| Formula | Space group | System | Method | Result | lab value |
|---|---|---|---|---|---|
| NiS | P42/mmc | neutral S vacancy, 32-atom cell, S-rich | PET-MAD-S 1.6 (machine-learned potential) | defect formation enthalpy ΔHf 3.65 eV | - |
| ThCr2Si2-type BaRh2As2 | - | neutral point defect N_i, periodic cell with 25 atoms | r2SCAN meta-GGA | DOS within ~0.4 eV of EF 0.488 states/eV per atom | - |
| tetragonal Ga5PAs4 | #82 | - | HSE06@PBE | calculated maximum gap around the Fermi energy 1.763 eV; calculated highest occupied to lowest unoccupied eigenvalue gap 1.763 eV | GaP0.2As0.8 (alloy, F-43m): band gap 1.67 eV (polycrystal, 1e+17 carriers per cm³, 300 K, direct, electroreflectance) |
| monoclinic Ge2SiN4 | #9 | - | HSE06@PBE | calculated energy band gap 3.79 eV | - |
| In2O3 | C2/m | (110) surface, 12.7 Å film | GGA-PBEsol | mean nearest-neighbor separation 2.050 angstrom; separation of the film's two opposite outermost atomic planes 12.06 angstrom; min. internuclear distance 1.980 angstrom | - |
| TaMoS3Se | P3m1 | In substituting for Ta, 1 in 4 | r²SCAN+D3(BJ) | DOS within ~0.4 eV of EF 0.170 states/eV per atom | - |
| cubic Sn7Ge | #215 | - | PET-OMAD-S (machine-learned potential) | volume per atom 33.2 Å³ per atom | - |
| GaAl5P3As3 | P3m1 | neutral P interstitial, 48-atom cell | r2SCAN meta-GGA | maximum displacement of a host atom from its unrelaxed position 1.105 angstrom | - |
| trigonal NbWSe2S2 | #156 | neutral point defect V_Se (next to 3 W), periodic cell with 24 atoms | PBE+D3(BJ) | DOS within ~0.4 eV of EF 0.442 states/eV per atom | - |
| orthorhombic OsSe2 | #58 | (0 1 0) slab, thickness t = 6.0 Å | GGA-PBEsol | mean nearest-neighbor separation 2.385 angstrom; separation of the film's two opposite outermost atomic planes 4.636 angstrom; min. internuclear distance 2.346 angstrom | - |
| orthorhombic GeSe | - | free-standing 2D crystal, 4-layer slab | HSE06@PBE | calculated lowest direct bandgap 1.403 eV | GeSe (Pnma): smallest direct gap 1.52 eV (nanostructure, 4 layers, diffuse reflectance) |
| zincblende AlN | - | point defect Zn_Al, 6.25% Zn doping | GGA-PBE | a-axis lattice constant 4.416 angstrom; average distance from the dopant site to its 4 nearest neighbors 2.028 angstrom; ΔV/V (per-atom volumes) 1.038 % | - |
| monoclinic InGaSe2 | #8 | - | GLLB-SC | effective mass of electrons 0.12 m_e | - |
| rhombohedral Li6SbAs | #166 | (10-10) slab, thickness t = 6.5 Å | HSE06@PBE | calculated lowest direct bandgap 1.091 eV | - |
| TaC | F-43m | (110) surface, 8.4 Å film | r2SCAN meta-GGA | E_vac − EF 4.13 eV | TaC (Fm-3m): work function 3.7 eV (approximate, in vacuum) |
| monoclinic VSnS4 | #10 | - | PBE+D3(BJ) | highest spin magnetic moment among all atomic sites 0.798 μ_B | - |